{"compound": "PbCdPt", "space_group": "P4/nmm, tetragonal", "system": "(100) facet, film thickness 14.2 Å", "method": "DFT (LDA)", "remark": "doubtful: the k-mesh, or the interpolation on it, may be too coarse", "total DOS at the Fermi energy [states/eV per atom]": 0.483}
{"compound": "NbSSe", "space_group": "P63mc, hexagonal", "system": "isolated sheet, layer number N = 1", "method": "DFT (r2SCAN)", "total DOS at the Fermi energy [states/eV per atom]": 0.937}
{"compound": "Al2CuRu", "space_group": "P4/mmm, tetragonal", "method": "DFT (PBE)", "total DOS at the Fermi energy [states/eV per atom]": 0.304, "mean carrier speed at the Fermi energy [10⁵ m/s]": 6.619}
{"compound": "FeNbSe4", "space_group": "Cm", "system": "sheet, 5 layers", "method": "r2SCAN+rVV10", "remark": "doubtful", "total DOS at the Fermi energy [states/eV per atom]": 0.239}
{"compound": "NiCoB2", "space_group": "Pmn21, orthorhombic", "method": "r2SCAN+rVV10", "total DOS at the Fermi energy [states/eV per atom]": 0.388}
{"compound": "TiHfGe2", "space_group": "P21/m, monoclinic", "system": "(010) facet, film thickness 9.5 Å", "method": "DFT (PBEsol)", "total DOS at the Fermi energy [states/eV per atom]": 0.311}
{"compound": "AgSe", "space_group": "C2/c, monoclinic", "system": "(010) facet, film thickness 8.2 Å", "method": "DFT (PBE)", "total DOS at the Fermi energy [states/eV per atom]": 0.660}
{"compound": "ScTaRu2", "space_group": "Fm-3m", "method": "DFT (LDA)", "total DOS at the Fermi energy [states/eV per atom]": 0.115}
{"compound": "Co2Mn", "space_group": "P-3m1, trigonal", "system": "(0001) facet, film thickness 11.9 Å", "method": "MS2", "remark": "doubtful", "total DOS at the Fermi energy [states/eV per atom]": 1.307}
{"compound": "TaZr", "space_group": "Cmmm, orthorhombic", "system": "(010) facet, film thickness 11.9 Å", "method": "DFT (PBE)", "total DOS at the Fermi energy [states/eV per atom]": 1.533}
{"compound": "bcc In", "method": "r2SCAN+SOC", "total DOS at the Fermi energy [states/eV per atom]": 0.460, "mean carrier speed at the Fermi energy [10⁵ m/s]": 15.86}
{"compound": "NiSi", "space_group": "Pmmn, orthorhombic", "system": "(010) facet, film thickness 4.9 Å", "method": "PW91", "total DOS at the Fermi energy [states/eV per atom]": 0.493}
{"compound": "GaTlTeS", "space_group": "R3m, rhombohedral", "system": "isolated sheet, 4L", "method": "DFT (LDA)", "total DOS at the Fermi energy [states/eV per atom]": 0.251}
{"compound": "fcc Ni", "method": "DFT (PBE)", "total DOS at the Fermi energy [states/eV per atom]": 1.679, "mean carrier speed at the Fermi energy [10⁵ m/s]": 2.941, "spin polarisation in the vicinity of the Fermi level [%]": -79.16, "maximum site-projected spin moment [μ_B]": 0.706, "expt.": "ordered moment 0.6 μB (for Ni, reduced to saturation at 0 K)"}
{"compound": "TaMo", "space_group": "Cmmm", "system": "(100) surface, 8.1 Å film", "method": "DFT (PBE)", "remark": "doubtful", "total DOS at the Fermi energy [states/eV per atom]": 1.177}
{"compound": "CdMg3", "space_group": "P63/mmc, hexagonal", "system": "(0001) facet, film thickness 10.1 Å", "method": "DFT (PBE)", "remark": "doubtful", "total DOS at the Fermi energy [states/eV per atom]": 0.291}
{"compound": "HfSeTe", "space_group": "P3m1, trigonal", "system": "isolated sheet, 3L", "method": "PBE+D3(BJ)", "total DOS at the Fermi energy [states/eV per atom]": 0.242}
{"compound": "NbW2S4Se2", "space_group": "Cm, monoclinic", "system": "isolated sheet, layer number N = 1", "method": "optB88-vdW", "remark": "doubtful", "total DOS at the Fermi energy [states/eV per atom]": 0.461}
{"compound": "Au4ZrLu", "space_group": "C2/m, monoclinic", "system": "(100) facet, film thickness 17.8 Å", "method": "DFT (r2SCAN)", "remark": "doubtful", "total DOS at the Fermi energy [states/eV per atom]": 0.503}
{"compound": "SnPb2Hg", "space_group": "Cm, monoclinic", "system": "(010) facet, film thickness 6.8 Å", "method": "DFT (PBEsol)", "remark": "doubtful", "total DOS at the Fermi energy [states/eV per atom]": 0.379}
{"compound": "Al2YSi2", "space_group": "P-3m1, trigonal", "method": "RPBE", "total DOS at the Fermi energy [states/eV per atom]": 0.321}
{"compound": "α-MoSi2", "space_group": "I4/mmm", "system": "(110) surface, 11.3 Å film", "method": "vdW-DF-C09", "total DOS at the Fermi energy [states/eV per atom]": 0.346}
{"compound": "PtRu2GaAl2", "space_group": "Cmmm", "system": "(100) surface, 10.6 Å film", "method": "PW91", "total DOS at the Fermi energy [states/eV per atom]": 0.424}
{"compound": "MoN", "system": "thin film exposing the (11-20) face, t ≈ 7 Å, outermost Mo atoms replaced with V", "method": "DFT (PBE)", "total DOS at the Fermi energy [states/eV per atom]": 0.576, "spin polarisation in the vicinity of the Fermi level [%]": 17.80, "maximum site-projected spin moment [μ_B]": 1.013}